rVV10 gives GeSi11 in P3m1 an electron band mass of 0.28 m_0.
HSE gives GeSiCSn in P3m1 (+2.4% biaxial strain in the (0001) plane, other dimensions held) (remark: doubtful: the step to a band edge, which was taken from another method's bands, may not hold here) a theoretical VBM–CBM gap of 0.00 eV.
GGA-PBEsol predicts that Rh5B4 in P63/mmc (+1% strain applied along the [11-20] axis) has an atomic volume of 10.6 Å³ per atom. Experimentally, unstrained Rh5B4 (P63/mmc) has a volume of 10.72 Å³/atom (diffraction).
GGA-PBEsol gives AgCu2Al in R3m a ΔH_f of -0.09 eV/atom.
GGA-PBE gives AlMn3C in Pm-3m (FM) an atomic volume of 11.0 Å³ per atom.
PBE+U predicts that CsEuI3 in P63/mmc has a largest local spin magnetic moment μ_spin of 6.740 μB.
GGA-PBEsol gives Al2Hf5C3 in R-3m a mean density of states in a window of roughly ±0.2 eV centred on E_F of 0.262 states/eV per atom.
GGA-PBE gives BaPbSn2O6 in P4/mmm (P4/mmm order with 67% unlike pairs) an atomic volume of 14.4 Å³ per atom.
GGA-PBEsol gives NiMnF4 in Cmmm ((001)-plane biaxial strain: -1%) a longest center-to-vertex distance in the Ni coordination polyhedron of 2.035 Å and an out-of-plane strain normal to (001) of 0.986 %.
PET-OMat-S (machine-learned potential) predicts that FeAg2O2 in R-3m (remark: doubtful: it relaxed to a cell whose proportions differ from the given one's by over 8%) has a lowest Γ-point phonon frequency excluding acoustic modes (imaginary reported as negative) of -33.86 cm^-1.
GGA-PBEsol gives L11 CuPt in R-3m an atomic volume of 13.4 Å³ per atom.
SCAN gives Co2FeCrN4 in Cm a theoretical VBM–CBM gap of 0.00 eV.
HSE06@PBE gives MgCdZnTe3 in P3m1 (+0.5% biaxial strain in the (0001) plane) a theoretical lowest direct bandgap of 1.669 eV.
SevenNet-l3i5 (machine-learned potential) predicts that CrN in P63mc has an atomic volume of 8.0 Å³ per atom. Measurements on CrN (Fm-3m) find a volume of 8.92 Å³/atom (diffraction).
GGA-PBE gives Ru3VZr2Si3 in Amm2 an a of 3.665 Å, a length of lattice vector b of 11.22 Å, a c-axis lattice parameter of 6.683 Å, a volumetric mass density of 7.501 g/cm3 and a mean distance to the closest neighbouring atom of 2.530 Å.
MACE-MPA-0 (machine-learned potential) predicts that LaCuPS in P4/nmm has a lowest Γ-point phonon frequency excluding acoustic modes (imaginary reported as negative) of 66.03 cm^-1.
DFT-LDA gives Ru4GeSi3 in R3 an atomic volume of 13.0 Å³ per atom.
r²SCAN gives ScNa3F6 in Fm-3m (remark: doubtful) a hole conductivity effective mass (directional harmonic mean) of 3.582 m_0.
GGA-PBEsol predicts that VGaY2O7 in Cm (-1.5% strain applied along the [010] axis) has a theoretical VBM–CBM gap of 2.95 eV.
DFT-LDA gives AlGaCu3Ce in P2/m (+2.4% biaxial strain in (010), no Poisson relaxation) a mean distance to the closest neighbouring atom of 2.594 Å, a shortest Al–neighbor distance in the first coordination shell of 2.543 Å and a longest center-to-vertex distance in the Al coordination polyhedron of 2.664 Å.
GGA-PBE gives HgKSb in P63/mmc (remark: doubtful) an elastic constant C13 of 5.81 GPa, an elastic constant C33 of 19.96 GPa and an elastic constant C44 of 7.10 GPa.
GGA-PBEsol gives Au5CuSn6 in P-3m1 an a of 4.303 Å, a c-axis lattice parameter of 16.30 Å, a volumetric mass density of 11.19 g/cm3 and a mean distance to the closest neighbouring atom of 2.746 Å.
GGA-PBEsol gives FeCo in Pm-3m (+3% strain applied along the [111] axis) (remark: doubtful) an average band velocity magnitude at E_F of 3.355 10⁵ m/s.
GGA-PBEsol gives CaIn2Se4 in I-42m an electron band mass of 0.17 m_0.